Calculated properties

monoclinic Ac2HgS4 (#12) by DFT-r2SCAN → volume 31.6 Å³ per atom
cubic Y12Ni6Te (#204) by DFT-r2SCAN → volume 24.6 Å³ per atom
Tm2Ir2Cu (Immm) by DFT-r2SCAN → volume 18.7 Å³ per atom
ε-HfH2 (#139) by DFT-r2SCAN → volume 8.6 Å³ per atom [experiment: volume 8.77 Å³/atom (diffraction)]
monoclinic CaLaFeSnO6 (#7) by DFT-HSE06 → volume 12.3 Å³ per atom
orthorhombic Ni6SiB2 (#71) by DFT-r2SCAN → volume 9.3 Å³ per atom
tetragonal GdZrCu4Si4 (#123) by DFT-r2SCAN → volume 15.0 Å³ per atom
SrSb2 (P21/m) by r2SCAN+rVV10 → volume 31.9 Å³ per atom
rhombohedral SrZr(BO3)2 (#148) by DFT-r2SCAN → volume 12.2 Å³ per atom
monoclinic Nd2W3O12 (#15) by DFT-HSE06 → volume 14.7 Å³ per atom [experiment: volume 14.36 Å³/atom (293 K, diffraction)]
monoclinic FeVTe2 (#14) by r2SCAN+rVV10 → volume 23.8 Å³ per atom
rhombohedral Ho2AuZn16 (#160) by DFT-r2SCAN → volume 15.5 Å³ per atom
hexagonal Ge6SiO8 (#186) by DFT-r2SCAN → volume 16.1 Å³ per atom
tetragonal MgHgZn2Se4 (#82) by r2SCAN+rVV10 → volume 24.8 Å³ per atom
wolframite-type GaTaO4 by DFT-HSE06 → volume 10.6 Å³ per atom
MgAgAs-type PrPtBi by r2SCAN+rVV10 → volume 26.7 Å³ per atom
cubic Mg3ZnTe4 (#215) by DFT-r2SCAN → volume 32.4 Å³ per atom
tetragonal LaRuSi3 (#107) by DFT-PBEsol → volume 17.7 Å³ per atom
BaAgScTe3 (Cmcm) by DFT-r2SCAN → volume 31.0 Å³ per atom
cubic Hf7Pd16CuSn8 (#225) by DFT-r2SCAN → volume 17.4 Å³ per atom
cubic antiperovskite Li3OCl by DFT-r2SCAN → volume 11.4 Å³ per atom
costibite (CoSbS) by r2SCAN+rVV10 → volume 16.8 Å³ per atom [experiment: volume 17.15 Å³/atom (diffraction)]
orthorhombic BaLaGa3O7 (#35) by DFT-r2SCAN → volume 15.1 Å³ per atom
Ag2InTe3 (Cc) by r2SCAN+rVV10 → volume 32.4 Å³ per atom
monoclinic Ni3Ir7 (#12) by DFT-r2SCAN → volume 13.3 Å³ per atom
cubic Ra2HoSbO6 (#225) by DFT-r2SCAN → volume 15.3 Å³ per atom
orthorhombic Lu7Bi8ScO32 (#23) by B3LYP → volume 12.9 Å³ per atom
Y6C3I2 (C2/m) by DFT-r2SCAN → volume 23.8 Å³ per atom
LaCoO3 (C2/c) by r2SCAN+U → volume 11.9 Å³ per atom [experiment: volume 11.11 Å³/atom (diffraction)]
triclinic Ag15CuCd8Si8S32 (#1) by r2SCANh → volume 22.1 Å³ per atom
cubic spinel ZnGa2O4 by r2SCAN+U+rVV10 → volume 10.2 Å³ per atom
cubic Ni6Al2B (#225) by r2SCAN+rVV10 → volume 10.6 Å³ per atom